{"compound": "Tl2AlInSe4", "space_group": "I-42m", "system": "(100) surface, 12.0 Å film", "method": "rev-vdW-DF2", "ionization potential [eV]": 5.93}
{"compound": "Al1 N1", "system": "(10-10) surface slab, thickness ~14 Å, In replacing the outermost Al atoms", "method": "PBE0@PBE", "ionization potential [eV]": 5.94}
{"compound": "Na2 S1(110) surface", "space_group": "Fm-3m, No. 225", "system": "20.3 Å thick film", "method": "DFT (LDA)", "ionization potential [eV]": 4.84}
{"compound": "ilmenite CdSnO3(0001) surface", "space_group": "R-3, No. 148", "system": "5.0 Å thick film", "method": "vdW-DF2", "ionization potential [eV]": 6.29}
{"compound": "In1 Sb1 Se1 Te2", "space_group": "R3m, No. 160", "system": "two-dimensional structure, 1L", "method": "DFT (LDA)", "ionization potential [eV]": 5.52}
{"compound": "Ca1 O2 Zn1(11-20) surface", "space_group": "R-3m, No. 166", "system": "8.0 Å thick film", "method": "HSE03", "ionization potential [eV]": 4.61}
{"compound": "Al1 In1 O3(11-20) surface", "space_group": "R3m, No. 160", "system": "11.5 Å thick film", "method": "DFT-r2SCAN", "ionization potential [eV]": 6.67}
{"compound": "Ge2Si", "space_group": "Pmn21", "system": "(100) surface, 6.0 Å film, hydrogen-capped", "method": "PW91", "ionization potential [eV]": 4.75}
{"compound": "AgNO2", "space_group": "Imm2", "system": "sheet, 1 layer", "method": "DFT (LDA)", "ionization potential [eV]": 6.27}
{"compound": "Ge1 Si2(11-20) surface", "space_group": "P3m1, No. 156", "system": "H-capped slab of thickness 3.9 Å", "method": "DFT-PBE", "ionization potential [eV]": 5.03}
{"compound": "Cs1 Lu1 S2(11-20) surface", "space_group": "R-3m, No. 166", "system": "4.0 Å thick film", "method": "DFT-PBEsol", "ionization potential [eV]": 4.77}
{"compound": "Ge1 Te1", "system": "(11-20) surface slab, thickness ~8 Å, Sn replacing the outermost Ge atoms", "method": "rev-vdW-DF2", "ionization potential [eV]": 4.24}
{"compound": "S2 Sn1(110) surface", "space_group": "Pa-3, No. 205", "system": "4.5 Å thick film", "lab value": "S2 Sn1 (P-3m1): ionisation energy 6.44 eV (single crystal, 300 K, slight surface contamination, possible band bending, XPS)", "method": "DFT-PBE", "ionization potential [eV]": 6.10}
{"compound": "GaN", "system": "(110) film, about 10 Å thick", "method": "DFT-PBE", "ionization potential [eV]": 5.65}
{"compound": "zircon-type YAsO4(110) surface", "system": "5.0 Å thick film", "method": "MS2", "ionization potential [eV]": 7.74}
{"compound": "Al1 As1", "system": "(110) surface slab, thickness ~12 Å, Sb replacing the outermost As atoms", "method": "DFT-PBEsol", "ionization potential [eV]": 4.71}
{"compound": "Cu1 Se2 Tl1(110) surface", "space_group": "I-42d, No. 122", "system": "8.3 Å thick film", "method": "HSEsol", "ionization potential [eV]": 5.48}
{"compound": "Al1 In2 Sb3(100) surface", "space_group": "I-4m2, No. 119", "system": "4.5 Å thick film", "method": "PBEsol+D3(BJ)", "ionization potential [eV]": 4.80}
{"compound": "As2 Ga1 Li1 Na2(110) surface", "space_group": "Cmce, No. 64", "system": "13.9 Å thick film", "method": "PBE+D3(BJ)", "ionization potential [eV]": 4.12}
{"compound": "Ga3 Se1 Te2", "space_group": "Cm, No. 8", "system": "two-dimensional structure, N = 2 layers", "method": "r2SCAN+D3(BJ)", "remark": "doubtful", "ionization potential [eV]": 5.10}
{"compound": "Au2 K1 Li1 S2(010) surface", "space_group": "Amm2, No. 38", "system": "11.7 Å thick film", "method": "DFT-PBEsol", "remark": "doubtful: the cells may differ in a second way, such as a distortion that only some of them made, so their differences needn't come from the stated change", "ionization potential [eV]": 4.51}
{"compound": "Al1 As1 Ga1 N1(11-20) surface", "space_group": "P3m1, No. 156", "system": "7.1 Å thick film", "method": "DFT-PBEsol", "ionization potential [eV]": 5.00}
{"compound": "Au1 In1 Sb2(11-20) surface", "space_group": "R3m, No. 160", "system": "6.8 Å thick film", "method": "DFT-PBEsol", "ionization potential [eV]": 4.15}
{"compound": "Ge1 O4 Si1(010) surface", "space_group": "Cmmm, No. 65", "system": "15.3 Å thick film", "method": "DFT (LDA)", "ionization potential [eV]": 8.00}
{"compound": "ScInO3", "space_group": "R-3", "system": "(0001) surface, 9.6 Å film", "method": "DFT-r2SCAN", "ionization potential [eV]": 6.54}
{"compound": "NaLiSiH6", "space_group": "F-43m", "system": "(110) surface, 5.0 Å film", "method": "DFT (LDA)", "ionization potential [eV]": 4.91}
{"compound": "Bi2Sb2Te5Se", "space_group": "Cm", "system": "sheet, 2 layers", "method": "DFT (LDA)", "remark": "doubtful", "ionization potential [eV]": 5.28}
{"compound": "Ge1 Se1", "system": "two-dimensional structure", "method": "revPBE", "ionization potential [eV]": 4.42}
{"compound": "hexagonal CdTe(10-10) surface", "system": "11.9 Å thick film", "lab value": "CdTe (F-43m): ionisation energy 5.8 eV", "method": "PBE+D3(BJ)", "ionization potential [eV]": 5.24}
{"compound": "zinc-blende InP", "space_group": "F-43m", "system": "(110) surface, 16.9 Å film", "lab value": "ionisation energy 5.69 eV ((110) face, photoelectric threshold)", "method": "DFT-PBEsol", "ionization potential [eV]": 5.18}
{"compound": "Pb1 Sn1 Te3(11-20) surface", "space_group": "R3m, No. 160", "system": "4.3 Å thick film", "method": "DFT-PBE", "ionization potential [eV]": 4.83}
{"compound": "karrooite (MgTi2O5)", "space_group": "Cmcm, No. 63", "system": "(001) surface plane, 5.0 Å thick film", "method": "PW91", "ionization potential [eV]": 6.00}